Crystal; Space group; System; Theory; Remark; Calculated bandgap energy [eV]; experiment
Si3Ge2Sn; P3m1; -; HSE06; -; 0.25; -
ScGaN2 (scandium gallium nitride); P3m1; using the ScInN2 cell parameters; GW (G₀W₀@PBE); -; 1.80; -
Ga3AlO6 (gallium aluminum oxide); Cm; ε_[001] = +2%, uniaxial; HSE06@PBE; -; 4.39; Al0.5Ga1.5O3 (alloy, monoclinic beta, C2/m): band gap = 5.15 eV (film, XPS energy loss onset)
corundum-type In2O3; R-3c; -; HSE06@PBE; -; 2.46; optical gap = 3.7 eV (corundum (α))
SnSiO4; P21; -1.5% biaxial strain in the (010) plane; PBE0@PBE; doubtful: the step to a band edge, which was taken from another method's bands, may not hold here; 4.96; -
NaCuCl2; P3m1; -; PBEsol0; -; 3.45; -
CdZnTe2 (cadmium zinc telluride); P-4m2; uniaxially strained by +1.6% along [001], zero transverse strain; HSE06@PBE; -; 1.37; -
boron nitride (BN); -; atomically thin sheet, biaxial strain ε∥ = +1%; HSE06@PBE; -; 5.67; -
Ga2MgSiO6; P-6m2; at 3 gigapascals; PBE; -; 0.74; -
RuCo4Si10; Immm; -; r2SCAN; -; 0.00; -
Cu; Fm-3m; at 1.5 GPa; PBEsol; -; 0.00; Cu (Fm-3m) at ambient pressure: band gap = 0 eV (a metal, no gap)
Pt3NbS6Se2; P2/m; at 8 gigapascals; PBE; -; 0.00; -